Computed values

calcium metaniobate [C2/m, monoclinic] by r2SCAN+rVV10 -> formation energy per atom -3.14 eV per atom [experiment: CaNb2O6 (Pbcn): formation enthalpy -2664 kJ/mol (powder, 298.15 K)]
LiCdPS4 [I-4, tetragonal] by r2SCAN -> net spin moment 0.00 μB per atom
LiSr2(BO3)F2 [P-421m] by r2SCAN -> optical dielectric constant calculated with r2SCAN 2.73
La3ThAs4 [Pm-3m, cubic] by r2SCAN -> mean atomic volume 28.9 A^3/atom
Ni3Zn5 [Cmmm, orthorhombic] by r2SCAN -> lowest principal resistivity ρ_min at room temperature (phonon scattering only) 7.01 micro-ohm cm, ratio of the largest to the smallest principal resistivity 1.76, phonon-limited resistivity at 77 K from the Ziman formula (r2SCAN) 1.53 micro-ohm cm, temperature coefficient of the phonon-limited resistivity at room temperature in r2SCAN 0.36 % per K, τ_Drude (300 K, r2SCAN) 16.7 fs, Drude plasma frequency calculated with r2SCAN 5.54 eV
SiCH2Br2 [Cc, monoclinic] by r2SCAN+rVV10 -> net spin moment 0.00 μB per atom
Zr2BC2 [I4/mmm, tetragonal] by r2SCAN -> net spin moment 0.00 μB per atom
CuP4S3I [P-1] by r2SCAN+rVV10 with independent particles and HSE06's gap -> high-frequency dielectric constant ε∞ in the independent-particle approximation 6.09, constringence 10.0, difference in optical absorption threshold between polarizations 0.13 eV, photovoltaic efficiency limit for an absorber thickness of 500 nm 5.4 %, optical absorption coefficient α at 589 nm 0.00 per μm
ThPdGa2 [Cmcm] by r2SCAN, from the Fermi surface -> mean plasma frequency 3.10 eV
Na2TlInTe4 [I-42m, tetragonal] by r2SCAN+rVV10 -> formation energy per atom -0.62 eV per atom
Pt2Cu2Ga [I4/mmm] by r2SCAN -> net spin moment 0.00 μB per atom
CsPbI3 [Cmcm] by r2SCAN+rVV10 -> mean atomic volume 44.9 A^3/atom [experiment: CsPbI3 (Pnma): volume 44.51 Å³/atom (295 K, diffraction)]
TmAg2SbS4 [C2, monoclinic] by a switching path (energies and Berry phases in r2SCAN+rVV10) -> ideal switching field 9.1 MV/cm
NaSnP [R3m, rhombohedral] by r2SCAN -> mean atomic volume 26.1 A^3/atom
Cu3Au-type TiIr3 by phonons alone in r2SCAN, at 300 K -> electron mean free path λ at room temperature (r2SCAN) 7.7 nm
SrAl2GeO6 [C2/m, monoclinic], temperature: 300 by Boltzmann equation in PET-MAD, on a structure that the potential relaxed and DFT didn't -> MLIP-BTE ⟨κ_lat⟩ at room temperature 11.45 W m⁻¹ K⁻¹, MLIP-BTE lattice thermal conductivity κL in the best-conducting direction at room temperature 13.17 W m⁻¹ K⁻¹, LTC in the most thermally resistive direction at room temperature from the phonon Boltzmann equation with MLIP force constants 8.09 W m⁻¹ K⁻¹, lattice thermal conductivity anisotropy ratio κ_max/κ_min at room temperature (BTE, machine-learned potential) 1.63, orientation-averaged phonon thermal conductivity at room temperature excluding phonon-isotope scattering (BTE with MLIP force constants) 11.61 W m⁻¹ K⁻¹, mode-averaged relative phonon linewidth ⟨Γ/ω⟩ (MLFF + BTE, 300 K) 1.2 %
Ga6PbSi4 [R-3c, rhombohedral] by r2SCAN -> ρ_calc 5.87 g cm⁻³, E_compound − E_competing phases 326 meV atom⁻¹, cohesive energy (E_coh) 3.18 eV per atom, DOS at EF 0.46 per eV per atom
metaboric acid [R3, rhombohedral] by a fit to the RPA's screening (on r2SCAN's bands) -> range-separation parameter μ 1.50 Å⁻¹
Pb6O(BO3)3F [Pbcm, orthorhombic] by r2SCAN -> formation energy per atom -1.89 eV per atom
ScRh2Sn [Fm-3m] by PBE -> mean atomic volume 16.8 A^3/atom
Ra3Ba2Ge3 [I-42m, tetragonal] by r2SCAN -> ρ_calc 6.04 g cm⁻³, cohesive energy (E_coh) 3.05 eV per atom, DOS at EF 0.364 per eV per atom
SnBrF [Cmcm, orthorhombic] by r2SCAN, of the electrons alone -> optical birefringence 1.283, RI 2.461
RbNaO [P63/mmc] by r2SCAN+rVV10 -> net spin moment 0.00 μB per atom
Ruddlesden–Popper Cs3Cd2Cl7 by r2SCAN+rVV10 -> net spin moment 0.00 μB per atom
ordered Ti2Ga0.5Al0.5N [P-6m2, hexagonal] by r2SCAN -> mean atomic volume 13.0 A^3/atom
Zn4SbPI2 [R3m, rhombohedral] by r2SCAN+rVV10 -> formation energy per atom -0.13 eV per atom
delta-yttrium(II) hydride [Fm-3m, cubic] by PBEsol, fully quasi-harmonic -> full-QHA αV/3 at room temperature (PBEsol) 7.1 ppm/K
trinickel tellurate [R3, rhombohedral] by r2SCAN (remark: the magnetic order is undecided) -> net spin moment 0.00 μB per atom
ordered Ge0.5Si0.5O2 [P-421m, tetragonal] by a calculation of effective masses (r2SCAN on HSE06's structure, without spin-orbit coupling) -> hole effective mass in the lightest direction 1.19 m_0, largest principal effective mass of holes 1.98 m_0, VB1–VB2 splitting at the VBM 0.86 eV, minimum energy separation to the next conduction band for states near the CBM 1.93 eV, smallest energy separation to the next band among states near the valence band maximum 0.77 eV
CoTe2 [R-3m] by r2SCAN+rVV10 -> formation energy per atom -0.16 eV per atom [experiment: CoTe2 (Pnnm): formation enthalpy -19.5 kcal/mol, or -0.282 eV/atom (measured at 603-723 K, corrected to 298 K with estimated heat capacity change, emf cell)]
HfTaPb5Te [Pmmn, orthorhombic] by r2SCAN+rVV10 -> calculated bandgap 0.00 eV
Y2TiSb3 [R-3m] by PBE -> formation energy per atom -0.87 eV per atom